Computed values

Task: estimate the DFT-HSE06 result for a (100)-oriented AsGaIn2P2 surface [I-4m2, #119] (t_film = 8.2 Å).
Answer: theoretical lowest direct band-gap energy E_dir 1.721 eV

Q: What does sX-LDA give for the (100) surface of RbKMgH4 [I4mm] (8.1 Å film)?
A: The theoretical lowest direct band-gap energy E_dir is 3.044 eV.

Task: estimate the DFT-HSE06 result for a slab cut parallel to the (100) plane of silver aluminium oxide (roughly 11 Å in thickness, outermost Ag sites occupied by Na).
Answer: theoretical lowest direct band-gap energy E_dir 2.228 eV

Task: estimate the DFT-HSE06 result for a (11-20)-oriented PbSnTe2 surface [R-3m, #166] (t_film = 9.0 Å).
Answer: theoretical lowest direct band-gap energy E_dir 1.163 eV

Q: What does HSE12 give for a (001)-oriented Cl3TlZn surface [C2/m, #12] (t_film = 4.9 Å)?
A: The theoretical lowest direct band-gap energy E_dir is 5.734 eV.

Q: What does HSE12 give for barite (barium sulphate)?
A: The theoretical lowest direct band-gap energy E_dir is 8.672 eV.

Q: What does DFT-HSE06 give for the (100) surface of Mg2CuInS4 [I-42m] (11.2 Å film)?
A: The theoretical lowest direct band-gap energy E_dir is 2.530 eV.

Task: estimate the DFT-PBEsol result for a (110)-oriented Ag2GeS4Si surface [Pmn2_1, #31] (t_film = 10.3 Å).
Answer: theoretical lowest direct band-gap energy E_dir 1.855 eV

Task: estimate the DFT (LDA) result for a (110)-oriented CrO4Pd surface [I4_1md, #109] (t_film = 4.5 Å).
Answer: theoretical lowest direct band-gap energy E_dir 0.769 eV

Q: What does DFT-HSE06 give for a (001)-oriented I3RbZn surface [C2/m, #12] (t_film = 17.5 Å)?
A: The theoretical lowest direct band-gap energy E_dir is 4.338 eV.

Q: What does sX-LDA give for Ga5P2Sb3 [Imm2]?
A: The theoretical lowest direct band-gap energy E_dir is 0.443 eV.
Experimentally, GaP0.40Sb0.60 (alloy, zinc blende, F-43m) has a band gap of 1.04 eV (film, 300 K, spectroscopic ellipsometry).

Q: What does DFT-HSE06 give for a (100)-oriented AgAlCd2Se4 surface [I-42m, #121] (t_film = 15.0 Å)?
A: The theoretical lowest direct band-gap energy E_dir is 1.859 eV.

Task: estimate the HSE06+D3 result for GaInSeTe [P3m1, #156].
Answer: theoretical lowest direct band-gap energy E_dir 0.737 eV

Q: What does HSE12 give for a (100)-oriented CuGaO3SSr2 surface [P4/nmm, #129] (t_film = 7.7 Å)?
A: The theoretical lowest direct band-gap energy E_dir is 1.592 eV.
Experiment gives bulk CuGaO3SSr2 (P4/nmm) a band gap of 2.43 eV (powder, diffuse reflectance).

Q: What does non-SCC DFTB+LJ (tight binding) give for a 2D sheet of h-boron nitride (2 layers thick)?
A: The theoretical lowest direct band-gap energy E_dir is 3.952 eV.
When BN (hexagonal layered, P63/mmc) is measured, the smallest direct gap is 6.36 eV (film, 300 K, photocurrent excitation spectroscopy).

Task: estimate the DFT-PBEsol result for a (010)-oriented strontium trisulfide surface [Aea2, #41] (t_film = 16.1 Å).
Answer: theoretical lowest direct band-gap energy E_dir 1.154 eV

Task: estimate the HSE06+D3(BJ) result for a 2D sheet of Hf3S2Se8Ti2 [C2/m, #12] (1L).
Answer: theoretical lowest direct band-gap energy E_dir 0.818 eV

Q: What does DFT-HSE06 give for a (100)-oriented Ba2Cd2Cu2S5 surface [C2/m, #12] (t_film = 6.6 Å)?
A: The theoretical lowest direct band-gap energy E_dir is 2.101 eV.
As measured, bulk Ba2Cd2Cu2S5 (C2/m) has a band gap of 2.21 eV (UV-vis diffuse reflectance).

Task: estimate the HSE03 result for a (010)-oriented CGe9 surface [Cm, #8] (t_film = 7.7 Å).
Answer: theoretical lowest direct band-gap energy E_dir 0.457 eV

Task: estimate the HISS result for the (100) surface of Rb2AgBiCl6 [I4/m] (11.0 Å film).
Answer: theoretical lowest direct band-gap energy E_dir 3.698 eV

Task: estimate the r2SCAN+D3(BJ) result for a (11-20)-oriented SiSrZn surface [P6_3/mmc, #194] (t_film = 8.5 Å).
Answer: theoretical lowest direct band-gap energy E_dir 0.621 eV

Q: What does DFT-PBEsol give for a slab cut parallel to the (010) plane of BeS2Zn (~12 Å slab cut parallel to {10-10} of the hexagonal parent structure, with Se occupying the outermost S sites)?
A: The theoretical lowest direct band-gap energy E_dir is 2.661 eV.

Task: estimate the HSE06+D3 result for a 2D sheet of SSb4Te5 [Cm, #8] (2 layers thick).
Answer: theoretical lowest direct band-gap energy E_dir 0.600 eV

Q: What does PBEsol+D3(BJ) give for Cs2SbTl [Imm2, #44]?
A: The theoretical lowest direct band-gap energy E_dir is 0.597 eV.

Q: What does DFT-PBEsol give for a (100)-oriented CdGeK2Se4 surface [I-42m, #121] (t_film = 11.9 Å)?
A: The theoretical lowest direct band-gap energy E_dir is 1.913 eV.

Task: estimate the DFT (LDA) result for a (100)-oriented dialuminum trisulfide surface [C2/m, #12] (t_film = 22.3 Å).
Answer: theoretical lowest direct band-gap energy E_dir 1.414 eV
Measurements on bulk Al2S3 (α, P61) find a band gap of 4.1 eV (300 K).

Task: estimate the DFT-PBEsol result for GeSeSnTe [Cc, #9] (remark: doubtful: the gap is so narrow that the bands may be crossed or inverted).
Answer: theoretical lowest direct band-gap energy E_dir 0.113 eV

Task: estimate the rev-vdW-DF2 result for platinum disulphide [P6_3mc, #186].
Answer: theoretical lowest direct band-gap energy E_dir 0.951 eV

Task: estimate the HSE12s result for a (10-11)-oriented hexagonal diamond elemental silicon surface [P6_3/mmc, #194] (13.2 Å layer with hydrogen surface passivation).
Answer: theoretical lowest direct band-gap energy E_dir 1.630 eV
As measured, bulk Si (Fd-3m) has a smallest direct gap of 3.38 eV (298 K, approximate, transition at zone centre, electromodulation reflectance).

Q: What does N12-SX give for a (100)-oriented AgCdCsTe2 surface [I-4m2, #119] (t_film = 4.6 Å)?
A: The theoretical lowest direct band-gap energy E_dir is 1.918 eV.

Task: estimate the DFT-HSE06 result for a (100)-oriented Ga2In3P5 surface [I-4m2, #119] (t_film = 6.0 Å).
Answer: theoretical lowest direct band-gap energy E_dir 1.522 eV

Q: What does HISS give for a slab cut parallel to the (010) plane of As2GaK2Na (roughly 7 Å in thickness, outermost K sites occupied by Cs)?
A: The theoretical lowest direct band-gap energy E_dir is 1.070 eV.